TaCuZn₂ (P4mm, No. 99) by DFT (r2SCAN) -> calculated band gap with spin-orbit coupling 0.00 eV
SmSbO4 (P21/c) by DFT (r2SCAN) -> mean Bader charge (Sm) 2.26 e, mean Bader charge (Sb) 3.09 e, mean Bader charge (O) -1.34 e
Cd₂Si(P₂O₇)₂ (C2/c, No. 15) by r2SCAN shifted to the HSE06 gap -> refractive index at 589 nm (at 18° from c) 1.60, refractive index at 589 nm (at 32° from a) 1.62, refractive index at 589 nm (along b) 1.63
Y₃IrGe₃ (C2/m, No. 12) by DFT (r2SCAN) -> colour CIELAB (L*) 70, colour CIELAB (a*) 0.00, colour CIELAB (b*) -1, colour CIELAB (C*) 1
Sc₂VIr₅B₂ (P4/mbm, No. 127) by DFT (r2SCAN) -> volume 13.4 Å³ per atom [experimental value: volume = 13.45 Å³/atom (diffraction)]
Y₄Ni₂Ru (C2/m, No. 12) by DFT (r2SCAN) -> states at the Fermi level per eV per atom of its element (Y 4d) 0.73, states at the Fermi level per eV per atom of its element (Ni 3d) 0.33, states at the Fermi level per eV per atom of its element (Ru 4d) 0.20
Cs2CeSm2S6 (C2/m) by r2SCAN+rVV10 -> nearest neighbours (Ce–S) 2.73 Å, nearest neighbours (Sm–S) 2.80 Å, nearest neighbours (Cs–S) 3.51 Å
RbSrVF₆ (Imma, No. 74) by r2SCAN+U -> mean Bader charge (Rb) 0.93 e, mean Bader charge (Sr) 1.73 e, mean Bader charge (V) 2.10 e, mean Bader charge (F) -0.79 e
Co₅Ni₂ (C2/m, No. 12) by DFT (r2SCAN) -> energy of formation 0.00 eV per atom
CsRbAs₂S₄ (C2, No. 5) by r2SCAN+rVV10 shifted to the HSE06 gap -> refractive index at 589 nm (along b) 1.99, refractive index at 589 nm (at 9° from a) 2.28, refractive index at 589 nm (nearly perpendicular to the ab plane) 3.08
Sc₂Pd₂Si (C2/c, No. 15) by DFT (r2SCAN) -> mean Bader charge (Sc) 1.60 e, mean Bader charge (Pd) -1.19 e, mean Bader charge (Si) -0.82 e
FrOsF₆ (R3̄, No. 148) by DFT (r2SCAN) -> energy above hull 0.0 meV/atom, density 5.85 g/cm³, formation energy with spin-orbit coupling -2.411 eV/atom
C₂₆H₂₂CuN₄O₁₀ (P1̄, No. 2) by r2SCAN+rVV10 -> electron density of states mass 12 m_e, effective density of conduction states at 300 K 1e+21 per cm³, distance to the next conduction band of its spin 0.09 eV, distance to the conduction bottom of the other spin 0.00 eV, hole mass 32 m_e, hole density of states mass 6.8 m_e
C₈H₁₈I₄Si₂ (P1̄, No. 2) by r2SCAN+rVV10 -> field gradient Vzz (Si) -7.50 ×10²¹ V/m², field gradient's asymmetry (Si) 0.39
Sc₄O₄S₃ (Amm2, No. 38) by DFT (r2SCAN) -> nearest neighbours (Sc–O) 2.05 Å, nearest neighbours (S–S) 2.12 Å, nearest neighbours (Sc–S) 2.70 Å
NaAlB₁₄ (Imma, No. 74) by DFT (r2SCAN) -> electron mass (along a) 0.31 m_e, electron mass (along b) 0.58 m_e, electron mass (along c) 1.4 m_e